PET-OMat-S (machine-learned potential) run on Hf2Zr2CN3 [No. 156], P = 1.5 GPa finished: V/N = 12.1 A^3/atom
HSE run on Ga4Al3SbAs6 [No. 160], +1.5% shear, axes [11-20] and [0001] finished: theoretical VBM–CBM gap = 0.75 eV
rMS-RPBEl run on Mg3YTe4 [No. 65] finished: ΔH_f = -0.95 eV per atom
HISS run on Hf3TiS8, isolated sheet, biaxial strain ε_∥ = -3% finished: theoretical VBM–CBM gap = 1.62 eV
GGA-PBEsol run on Zr4N2SbS [No. 187] finished: elastic stiffness coefficient c33 = 286.0 GPa, elastic stiffness coefficient c44 = 126.8 GPa, Voigt-Reuss-Hill Poisson ratio ν_VRH = 0.280, v_L (polycrystal) = 6.344 km s⁻¹, aggregate shear-wave velocity V_S = 3.506 km s⁻¹, θ_D from elastic constants = 464.2 K
r²SCAN run on AgCo2Cu2Al5 [No. 12] finished: ΔH_f = -0.25 eV per atom
r2SCAN+rVV10 run on TiTaFePt [No. 216] finished: electronic density of states near the Fermi level (within about 0.2 eV) = 1.055 states/eV per atom, mean Fermi speed = 2.913 10⁵ m/s, spin polarization near E_F = -5.41 %, maximum spin magnetic moment on a single atom = 2.182 Bohr magnetons
MACE-MPA-0 (machine-learned potential) run on MnCr2GeSe6 [No. 146] finished: elastic stiffness coefficient c44 = 30.30 GPa, Voigt-Reuss-Hill Poisson ratio ν_VRH = 0.292, v_L (polycrystal) = 4.112 km s⁻¹, aggregate shear-wave velocity V_S = 2.227 km s⁻¹, θ_D from elastic constants = 267.7 K
LDA run on Pd3Sn [Fm-3m] finished: theoretical VBM–CBM gap = 0.00 eV
EAM (force field) run on Co3Pt2Al3 [No. 166] finished: lowest zone-centre optic mode frequency (negative when imaginary) = 56.45 cm-1
GGA-PBEsol run on NbSn2 [No. 181] finished: electronic density of states near the Fermi level (within about 0.2 eV) = 0.574 states/eV per atom, E − E(Fddd) = 21.34 meV atom⁻¹
optB88-vdW run on As2SeTe2 [No. 166] finished: compression modulus = 35 GPa
r²SCAN run on stannous sulfide [No. 11] finished: theoretical VBM–CBM gap = 0.60 eV; vs experiment: SnS (orthorhombic, Pnma): band gap 1.09 eV (300 K, direct)
HSE run on VIr4Ni3 [No. 139] finished: theoretical VBM–CBM gap = 0.00 eV
GGA-PBEsol run on RuNi5 [No. 38], (010)-plane biaxial strain: +2.4% finished: maximum distance from Ni to its first-shell neighbors = 2.598 Å, ε_zz (z normal to the (010) plane) = -1.803 %
optPBE-vdW run on Cd5Mg3Se6Te2 [No. 160] (remark: doubtful: the gap is so narrow that the bands may be inverted) finished: CBM effective mass = 0.09 m₀
GGA-PBEsol run on plutonium diselenide [No. 129] finished: magnetic moment per atom = 1.65 μB/atom
optB86b-vdW+SOC run on MnFe2Ga [P4/mmm] finished: magnetic moment per atom = 1.46 μB/atom
MACE-MPA-0 (machine-learned potential) run on Sc4CoCu3 [No. 123] finished: isotropic shear modulus μ (Hill approximation) = 42.86 GPa, Hill-averaged Young's modulus = 110.3 GPa, elastic stiffness coefficient c11 = 144.1 GPa, elastic stiffness coefficient c12 = 55.73 GPa, elastic stiffness coefficient c13 = 59.75 GPa, elastic stiffness coefficient c33 = 139.6 GPa
GGA-PBEsol run on Al3N2As [No. 119] finished: theoretical VBM–CBM gap = 0.00 eV
r²SCAN run on BaSn2Te3 [No. 164] finished: ΔH_f = -0.83 eV per atom
LC-ωPBE run on magnesium metagermanate [No. 11] finished: theoretical lowest direct bandgap = 11.12 eV; vs experiment: MgGeO3 (Pbca): optical gap 5.68 eV (polycrystal, 295 K, diffuse reflectance)
r2SCAN+D3(BJ) run on C6H8N2S2 [P21/c], at 4.5 GPa finished: theoretical VBM–CBM gap = 1.42 eV
MACE-MPA-0 (machine-learned potential) run on Ti3Co5 [No. 65], +1% strain applied along the [001] axis finished: V/N = 12.4 A^3/atom